| crystal | space group | case | method | remark | result | experiment |
|---|---|---|---|---|---|---|
| barium molybdate (BaMoO4) | Cmcm | - | MN12-SX | - | theoretical E_gap 5.71 eV | BaMoO4 (I41/a): optical gap = 4.43 eV (at an unstated temperature, by optical absorption, on a single crystal) |
| NaAg2InCl6 | R3 | -4.5% biaxial strain in the (0001) plane | HSE06 hybrid DFT | - | theoretical direct gap E_g,dir 3.174 eV | - |
| KScSe2 | P-3m1 | - | DFT (PBEsol) | - | frequency of the lowest Γ-point optical mode (negative values denote imaginary frequencies) 92.22 cm^-1; mean electronic dielectric constant ε_∞ 6.663; long-wavelength refractive index n_∞ averaged over polarisation directions 2.581; birefringence (n_e − n_o) -0.529 | - |
| Mg2ZnO3 | Cmcm | - | PBE0 | - | theoretical E_gap 4.48 eV | - |
| Na2LaBiTeS3 | Pm | - | HSE06 hybrid DFT | - | theoretical direct gap E_g,dir 2.669 eV | - |
| Rb3SeO4H | P-43m | - | DFT-LDA | - | CBM effective mass 1.18 m0 | - |
| LiK2BiI6 | R3 | - | WC | - | CBM effective mass 0.68 m0 | - |
| vanadium digermanide (VGe2) | I4/mmm | - | SevenNet-0 (machine-learned potential) | without LO-TO splitting | ω_max(Γ) 195 cm^-1 | - |
| indium monofluoride (InF) | I4/mmm | - | HSE06 hybrid DFT | - | theoretical direct gap E_g,dir 2.464 eV | - |
| BaSrAl2Ga2O8 | P-3 | - | HSE06 hybrid DFT | - | theoretical E_gap 5.41 eV | - |
| NbTi3Si4 | Pm | - | HSEsol | - | density of states within about 0.2 eV of the Fermi energy 0.361 states/eV per atom | - |
| V5Fe | P4/mmm | cell parameters taken from Ta5Fe | r2SCAN meta-GGA | doubtful | density of states within about 0.2 eV of the Fermi energy 0.954 states/eV per atom; spin polarization near E_F -10.93 %; highest spin magnetic moment among all atomic sites 3.004 μ_B | - |
| Co2NiAl3 | C2/m | - | HISS+SOC | - | density of states within about 0.2 eV of the Fermi energy 0.198 states/eV per atom | - |
| K4SiCN4 | C2/m | - | HSE06 hybrid DFT | - | cell volume per atom 20.4 Å^3/atom | - |
| Ba3CaSe4 | P4/mmm | under uniaxial strain of -4.5% in the [110] direction | RS-DDH | - | theoretical direct gap E_g,dir 2.985 eV | - |
| L12 NbRu3 | - | -0.8% (111) biaxial strain | DFT (PBEsol) | - | frequency of the lowest Γ-point optical mode (negative values denote imaginary frequencies) 145.1 cm^-1 | - |
| NbRu2Cu | Fm-3m | - | r2SCAN meta-GGA | - | theoretical E_gap 0.00 eV | - |
| Ba3PCl3 | Pm-3m | - | r2SCAN meta-GGA | - | frequency of the lowest Γ-point optical mode (negative values denote imaginary frequencies) 47.45 cm^-1; directionally averaged lattice thermal conductivity κ_L at 300 K 2.477 W m⁻¹ K⁻¹; κ_l,avg (300 K, no isotope scattering) 2.485 W m⁻¹ K⁻¹ | - |
| RbRhS2 | R-3m | - | PET-MAD-S 1.6 (machine-learned potential) | - | second-order elastic constant C44 38.52 GPa; Poisson's ratio (Voigt–Reuss–Hill average) 0.266; speed of sound (longitudinal, polycrystalline) 4.958 km/s; v_t (polycrystal) 2.800 km/s; θ_D^el 335.9 K | - |
| ZrRuPdSi2 | I-4m2 | - | DFT (PBEsol) | - | frequency of the lowest Γ-point optical mode (negative values denote imaginary frequencies) 121.3 cm^-1; ρ_ab (phonon-limited, 300 K) 26.57 micro-ohm cm; c-axis electron-phonon resistivity at 300 K 14.25 micro-ohm cm; electron-phonon interaction constant lambda 0.402; electron mean free path λ (300 K) 6.714 nm | - |
| NbTiCN | P2/m | - | DFT (PBEsol) | - | crystal density 6.804 g/cm³; nearest-neighbor distance averaged over all atoms 2.151 angstrom; lattice constant a 5.305 angstrom; cell length b 3.060 angstrom; unit-cell edge length c 5.318 angstrom; lattice parameter β (conventional cell) 109.4 ° | - |
| Al5P2As2Sb | I-4m2 | cell parameters taken from Ga5P2As2Sb | HSE06 hybrid DFT | - | theoretical direct gap E_g,dir 1.611 eV | - |
| MgZn2O3 | Cmc21 | - | r2SCAN meta-GGA | - | theoretical E_gap 2.19 eV | MgZn2O3 (alloy, P63mc): band gap = 3.99 eV (film, optical transmission) |
| Be2ZnHgS4 | P-42m | +1% (001) biaxial strain | DFT-LDA | - | cell volume per atom 17.5 Å^3/atom | - |
| Cd2Ga2O5 | R3m | - | r2SCAN meta-GGA | - | crystal density 6.548 g/cm³; nearest-neighbor distance averaged over all atoms 2.031 angstrom; lattice constant a 3.274 angstrom; unit-cell edge length c 36.42 angstrom; mean distance d_avg of the 4 nearest atoms from the Cd site 2.147 angstrom | - |
| MgBe5S2Te4 | P3m1 | - | DFT (PBEsol) | - | θ_D^el 318.4 K | - |
| tantalum pentoxide (Ta2O5) | Cmmm | at p = 6 GPa | DFT (PBEsol) | - | theoretical E_gap 2.15 eV | Ta2O5 (Amm2) at ambient pressure: band gap = 4.0 eV (powder, diffuse reflectance) |
| MgHg3S2Se2 | R3m | - | SG4 | - | polycrystalline shear modulus in the Voigt-Reuss-Hill approximation 14.50 GPa; Young's modulus (Voigt–Reuss–Hill average) 39.88 GPa; second-order elastic constant C11 78.24 GPa; second-order elastic constant C12 43.66 GPa; second-order elastic constant C13 38.52 GPa; second-order elastic constant C33 82.09 GPa | - |
| manganese aluminum boride MAB phase | - | under biaxial strain of +3% in the (001) plane, other dimensions fixed | BEEF-vdW | - | density of states within about 0.2 eV of the Fermi energy 0.519 states/eV per atom; spin polarization near E_F 29.11 %; highest spin magnetic moment among all atomic sites 0.528 μ_B; energy difference ΔE with respect to the unstrained lattice 26.73 meV atom⁻¹; average in-plane normal stress (+ tensile, − compressive) 14.67 GPa | unstrained Mn2AlB2 (Cmmm): ordered moment = 0.71 μB (for Mn, 1.6 K, neutron powder diffraction) |
| Zn3S2Te | I-4m2 | +1.2% (001) biaxial strain | HSE06 hybrid DFT | - | strain component in the direction normal to (001) -1.474 % | - |
| w-boron arsenide | - | under uniaxial strain of -1.5% in the [0001] direction | PBEsol on HSE06 bands+SOC | - | directionally averaged electron mobility at 300 K 603.7 cm2/V·s; μ_e along the stress axis at 300 K 197.6 cm2/V·s; average μ_e perpendicular to the stress direction at T = 300 K 806.8 cm2/V·s | - |
| Ga7P2As2Sb3 | I-4m2 | cell parameters taken from In7P2As2Sb3 | HSE06 hybrid DFT | - | theoretical E_gap 0.00 eV | - |